Calculated properties

We ran PBEsol on NaLiBe2P2 in P-3m1 and found that its static k value is 14.4.

We ran r²SCAN+D3(BJ) on Rb₂TeO₂F₄ in I4/m, tetragonal and found that its static k value is 4.8.

When Ag₂PbO₂ (silver plumbite) in C2/c, monoclinic (biaxial ε_∥ = -2.4%, (010) plane) is calculated with PBEsol, the static k value is 13.2.

When Ta2O5 in Cmmm is calculated with PBEsol (remark: doubtful: two programs disagree under PBEsol), the static k value is 123.6. Experimentally, Ta2O5 (phase not stated) has a static permittivity of 27 (293 K).

When AsNO in P3₂, trigonal (using the PNO cell parameters) is calculated with PBEsol, the static k value is 10.0.

When Na₂PbCdCl₆ in R3, rhombohedral is calculated with r2SCAN, the static k value is 9.9.

We ran r2SCAN on CsZnInF6 in P312 and found that its static k value is 5.4.

We ran PBEsol on Ag₃NbS₂TeSe in Cm, monoclinic (biaxial ε_∥ = +1%, (001) plane) and found that its static k value is 6.5.

When zinc-blende beryllium selenide is calculated with LDA, the static k value is 7.6.

We ran PBEsol on α-cristobalite germanium oxide (biaxial ε_∥ = +2%, (110) plane) and found that its static k value is 5.6. Experiment gives unstrained GeO2 (P42/mnm) a static permittivity of 14.5 (single crystal, in the basal plane, infrared reflectance).

We ran PBEsol on Rb₃K₂AgO₂Te in P4̄m2, tetragonal and found that its static k value is 8.0.

When CsSrF₃ (cesium strontium trifluoride) in R3̄c, rhombohedral is calculated with r2SCAN, the static k value is 13.1.

We ran r²SCAN+D3(BJ)-ATM on CsSrH2F in P4/mmm (at 0.5 GPa) and found that its static k value is 13.3.

When LiNbF₆ (lithium hexafluoroniobate) in C2/m, monoclinic is calculated with PBEsol, the static k value is 6.4.

We ran r²SCAN+D4 on MgSiF₆ (magnesium silicofluoride) in Fm3̄m, cubic and found that its static k value is 4.1.

We ran r2SCAN on 27R-carborundum and found that its static k value is 9.9. As measured, SiC (4H, P63mc) has a static permittivity of 9.7 (300 K).